According to PBE0@PBE, Ga3AlP4 in Amm2 has a calculated energy gap of 2.89 eV.

At the HSE06 level, Cu2InGaO4 in P-3m1 (+2.4% uniaxial strain along [1-100]) shows a calculated energy gap of 1.84 eV.

According to PET-MAD-S 1.6 (machine-learned potential), K2AgSbS4 in Fddd has an E_form of -0.77 eV/atom.

According to PET-OMat-S (machine-learned potential), GaSb (gallium antimonide) in Fm-3m has a volume per atom of 24.1 Å³ per atom.

According to PBE, Li3HgB4C4 in P2/m has an E_form of -0.12 eV/atom.

When CrMnO4 (Cmcm) is measured, the volume is 12.84 Å³/atom (298 K, diffraction). According to PBE+U, CrMnO4 in Cmcm has a volume per atom of 13.5 Å³ per atom.

At the PBEsol level, CrB-type calcium monosilicide shows a lowest Γ-point phonon frequency excluding acoustic modes (imaginary reported as negative) of 151.0 cm^-1.

At the HSE06@PBE level, tetragonal strontium carbide shows a calculated minimum vertical band gap of 3.676 eV.

At the PBE+U level, Y4CoO7 in P-1 shows a volume per atom of 13.4 Å³ per atom.

At the PBEsol+D3(BJ) level, In2BAsSb2 in Pm (remark: doubtful: it includes the strain energy of another functional's geometry) shows an E_form of 0.27 eV/atom.

When SiO2 (amorphous) is measured, the electron mass is 0.5 m_e (film, tunnelling effective mass, thermally grown thin oxide, Fowler-Nordheim tunnelling). According to PBEsol, α-quartz silica in P3221 ((0001) in-plane biaxial strain of -0.5%) has an average electron effective mass of 0.50 mₑ.

At the PBEsol level, GeSi2P4 in P21/m ((100) in-plane biaxial strain of +1.2%) shows a d_max from P to its first coordination shell of 2.367 Å and an out-of-plane strain ε⊥ for the (100) orientation of -1.235 %.

At the PBE+SOC level, rock-salt yttrium bismuthide in Fm-3m shows a volume per atom of 31.6 Å³ per atom.

According to PBE+D3(BJ), NaH (sodium hydride) in Fm-3m (under uniaxial strain of +2.4% in the [001] direction) (remark: doubtful) has a hole conductivity effective mass (directional harmonic mean) of 1.483 mₑ.

At the r2SCAN+D4 level, K5RbS6 in Amm2 ((100)-plane biaxial strain: -4.5%, cell clamped out of plane) shows a strain energy of 22.86 meV atom⁻¹ and an avg. in-plane stress (+ = tension) of -2.912 GPa.

According to PBEsol, ZrSi2N4 in R3m ((0001)-plane biaxial strain: +3.6%, cell clamped out of plane) (remark: doubtful) has a shortest N–X distance (X in the first shell) of 1.719 Å.

At the r2SCAN level, 1T-TiS2 in P-3m1 (-1% biaxial strain in the (0001) plane) (remark: doubtful: the gap is so narrow that the bands may be crossed or inverted) shows a calculated minimum vertical band gap of 0.657 eV.

At the LDA level, MoReS2Se2 in P-6m2 ((0001) in-plane biaxial strain of -0.5%) shows a density of states within about 0.2 eV of the Fermi energy of 0.438 states/eV per atom.

At the PBE+D3(BJ) level, ZrPt2Se6 in P-3m1 (on the lattice of TiPt2Se6) shows a density of states within about 0.2 eV of the Fermi energy of 0.167 states/eV per atom.

At the PET-MAD-S 1.6 (machine-learned potential) level, Ba2Ag2PBi in P-6m2 ((11-20)-plane biaxial strain: +1.5%, cell clamped out of plane) shows a strain energy of 3.591 meV atom⁻¹ and an avg. in-plane stress (+ = tension) of 1.266 GPa.

At the PBEsol level, ZrTiSi4 in F222 ([100]–[010] shear strain: +4.5%) shows a mean nearest-neighbor separation of 2.581 Å, a shortest Si–X distance (X in the first shell) of 2.565 Å and a d_max from Si to its first coordination shell of 3.320 Å.

At the MACE-MPA-0 (machine-learned potential) level, HfTiO4 in Pmn21 (-1.2% biaxial strain in the (010) plane) shows a volume per atom of 19.0 Å³ per atom.

According to PBEsol, AuAgI2 in R3m has a crystallographic density Dx of 6.942 g/cm^3, a mean nearest-neighbor separation of 2.784 Å, a length of lattice vector a of 4.566 Å, a cell length c of 22.20 Å and a mean bond length between the Ag site and its 4 nearest neighbours of 2.799 Å.

At the HSEsol level, HfZrTi2O8 in Cm shows a calculated energy gap of 4.95 eV.

At the rVV10 level, NiI2 (nickel iodide) in C2/m ([100] axis strained by -2.4%, remaining dimensions unchanged) shows a mean nearest-neighbor separation of 2.728 Å, a shortest I–X distance (X in the first shell) of 2.728 Å and a d_max from I to its first coordination shell of 2.766 Å.

At the rVV10 level, MoSnTe4 in P3m1 shows an E_form of 0.06 eV/atom.

At the PBE level, Fe7Si4 in P-6m2 shows an E_form of -0.27 eV/atom.

At the PBEsol level, Na2ZrMoO6 in R3 (remark: doubtful) shows a hole conductivity effective mass (directional harmonic mean) of 4.000 mₑ.

According to PET-OMat-S (machine-learned potential), NaGaP2S7 in C2 has a lowest Γ-point phonon frequency excluding acoustic modes (imaginary reported as negative) of 25.50 cm^-1.

According to PBE, PbMn3V4O12 in Im-3 (on the lattice of CaMn3V4O12) has a mean nearest-neighbor separation of 1.998 Å and a mean bond length between the Pb site and its 12 nearest neighbours of 2.684 Å.

At the SevenNet-0 (machine-learned potential) level, PbSc2HfO6 in P4/mmm (remark: without LO-TO splitting) shows a highest-frequency Γ mode without LO–TO splitting of 849 cm^-1.

In the lab, BaZrO3 (Pm-3m) shows a volume of 14.73 Å³/atom (diffraction). According to r2SCAN, cubic barium zirconate in Pm-3m (initial space group Amm2) has a volume per atom of 14.9 Å³ per atom.